Simulation summary

Compound & Symmetry & System & Theory & Remark & Result & measured \\
\hline
MnFe₂Pd₄Co₅ & Pmm2, no. 25 & - & TPSS & - & total magnetic moment per atom 1.6 Bohr magnetons per atom & - \\
lanthanum copper oxysulfide & P4/nmm, no. 129 & - & DFT-PBE & - & mass density 6.084 g/cm^3; mean nearest-neighbor separation 2.394 Å; lattice constant a 3.997 Å; c 8.559 Å; mean distance d_avg of the 8 nearest atoms from the Cu site 2.623 Å & density 6.14 g/cm³ (measured density), a = 3.996, c = 8.517 Å (powder, X-ray diffraction) \\
ordered Ba₀.₈Ca₀.₂O & I4/mmm, no. 139 & - & DFT-PBEsol & - & cell volume per atom 20 Å³/atom & - \\
GeBiSbTe4 & R3m & - & optB88-vdW & - & E_f 0.0 eV atom⁻¹ & - \\
ordered Sn₀.₅Ge₀.₂₅Si₀.₂₅O₂ & P2/m, no. 10 & (001)-plane biaxial strain: -1% & hybrid DFT (HSE06) & - & calculated minimum direct band gap 3.435 eV & - \\
Ba₂SrPbO & P4/mmm, no. 123 & (001)-plane biaxial strain: +1.2% & DFT-PBEsol & doubtful & strain energy E_s 1.769 meV per atom & - \\
ordered In₀.₂Ga₀.₄Al₀.₄Sb & R3m, no. 160 & - & DFT-PBE & - & lowest Γ-point phonon frequency excluding acoustic modes (imaginary reported as negative) 28.99 cm⁻¹ & - \\
MgSnZn2O4 & Pm & - & DFT-PBEsol & doubtful & hole eff. mass (directional harmonic avg.) 1.167 m_e & - \\
Bi2Sb4Te9 & - & sheet, +1% biaxial strain in its plane & rSCAN & - & electron affinity (EA) 4.6 eV & - \\
Ta2NbSi6 & C222 & at 2.5 GPa & DFT-PBE & - & lattice constant a 4.783 Å; length of lattice vector b 8.289 Å; c 6.576 Å; mass density 7.940 g/cm^3; mean nearest-neighbor separation 2.573 Å; shortest Ta nearest-neighbour distance 2.608 Å & - \\
TiSi₄C₅ & R3m, no. 160 & - & DFT-PBE & - & lattice constant a 3.130 Å; c 38.95 Å; mass density 3.320 g/cm^3; mean nearest-neighbor separation 1.911 Å; shortest Ti nearest-neighbour distance 1.991 Å; maximum first-shell bond length around titanium 2.078 Å & - \\
CdMn₂SiO₆ & P3̄m1, no. 164 & - & DFT-PBEsol & not the ground state & E_f -1.5 eV atom⁻¹ & - \\
RhCo & R-3m & +2% uniaxial strain along [1-100], other dimensions held & CHGNet 0.3.0 (machine-learned potential) & - & strain energy E_s 4.739 meV per atom; uniaxial tensile stress (negative in compression) 5.543 GPa & - \\
CuCoAl₂ & Fm3̄m, no. 225 & - & PET-OMat-S (machine-learned potential) & - & arithmetic mean of the Voigt and Reuss shear moduli 60.97 GPa; Hill Young's modulus E_H 160.4 GPa; C11 179.7 GPa; C12 127.6 GPa; C44 106.6 GPa; Hill-averaged Poisson ratio 0.316 & - \\
ZrTaGe2 & Pmm2 & - & DFT-PBEsol & - & maximum first-shell bond length around tantalum 3.094 Å & - \\
ZrTa2Ge2Si4 & C2 & - & DFT-PBE & - & mass density 8.288 g/cm^3; mean nearest-neighbor separation 2.649 Å; lattice constant a 4.945 Å; length of lattice vector b 8.506 Å; c 6.770 Å; angle between the a and c axes of the conventional cell 90.03 deg & - \\
delta-MoN & P63mc & - & DFT-PBEsol & - & B_0 367 GPa & bulk modulus 335 GPa (hexagonal delta, powder, synchrotron XRD in diamond-anvil cell) \\
Al₃As₂Sb & I4̄m2, no. 119 & (001)-plane biaxial strain: +2% & DFT (r2SCAN) & - & lowest Γ-point phonon frequency excluding acoustic modes (imaginary reported as negative) 80.19 cm⁻¹; average electronic part of the relative permittivity 9.187; polarization-averaged long-wavelength refractive index 3.031 & - \\
HfNbTi₂O₈ & Pmmm, no. 47 & - & revTPSS & doubtful: the cells may be in different spin or electronic states, so their differences needn't come from the stated change & near-Fermi-level density of states (DOS, window half-width ≈ 0.4 eV) 0.470 states/eV per atom & - \\
TaWMoP₃ & P3m1, no. 156 & - & DFT (LDA) & - & E_f -0.8 eV atom⁻¹ & - \\
In₃GaN₃As & Pm, no. 6 & -2.4% uniaxial strain parallel to [100] & DFT (r2SCAN) & - & maximum first-shell bond length around arsenic 2.497 Å; average strain perpendicular to the loading direction 0.768 % & - \\
CaBi2O4 & Fd-3m & - & DFT-PBE & - & lowest Γ-point phonon frequency excluding acoustic modes (imaginary reported as negative) -121.6 cm⁻¹; average electronic part of the relative permittivity 5.453; polarization-averaged long-wavelength refractive index 2.335; linear birefringence (e-ray index minus o-ray index) 0.000 & - \\
CdSnTe₂ & Cmmm, no. 65 & strained +4.5% in shear between [010] and [001] & AM05 & doubtful & near-Fermi-level density of states (DOS, window half-width ≈ 0.4 eV) 0.219 states/eV per atom & - \\
ordered Cd₀.₇₅Hg₀.₂₅Se & P4̄3m, no. 215 & - & Stillinger-Weber (force field) & - & B_0 53 GPa & - \\
hexagonal GeSb4Te7 & P-3m1 & - & DFT-PBE & doubtful: it includes the strain energy of another functional's geometry & E_f -0.1 eV atom⁻¹ & formation enthalpy -135.32 kJ/mol (layered tetradymite-like, 298 K, silver-saturated, extrapolated from 455-505 K, EMF of galvanic cells) \\
ordered GaP₀.₅As₀.₅ & P4̄m2, no. 115 & using the Al₂PAs cell parameters & GFN1-xTB (tight binding) & - & arithmetic mean of the Voigt and Reuss shear moduli 37.36 GPa; Hill Young's modulus E_H 98.68 GPa; C11 150.0 GPa; C12 49.74 GPa; C13 75.38 GPa; C33 124.4 GPa & - \\
Sr₂CaHf₂O₇ & I4mm, no. 107 & pressurized to 1.5 GPa & DFT-PBE & - & electron effective mass m* 0.51 m_e & - \\
L11 PtCo & R3̄m, no. 166 & - & DFT-PBE & - & total magnetic moment per atom 1.1 Bohr magnetons per atom & PtCo (L1_0, P4/mmm): saturation moment per atom 0.95 μB (sample only partially ordered, neutron diffraction) \\
smithsonite (zinc carbonate) & - & biaxially strained by +1.5% in the (0001) plane, cell otherwise fixed & WC & - & electron effective mass m* 0.67 m_e & - \\
Ge₃HfTi₂O₉ & P4/mmm, no. 123 & - & DFT-PBE & - & electron effective mass m* 0.28 m_e & - \\
infinite-layer SrCuO₂ & P4/mmm, no. 123 & - & DFT (LDA) & - & cell volume per atom 13 Å³/atom & - \\
antifluorite sodium oxide & - & - & DFT-PBE & - & cell volume per atom 15 Å³/atom & volume 14.25 Å³/atom (diffraction) \\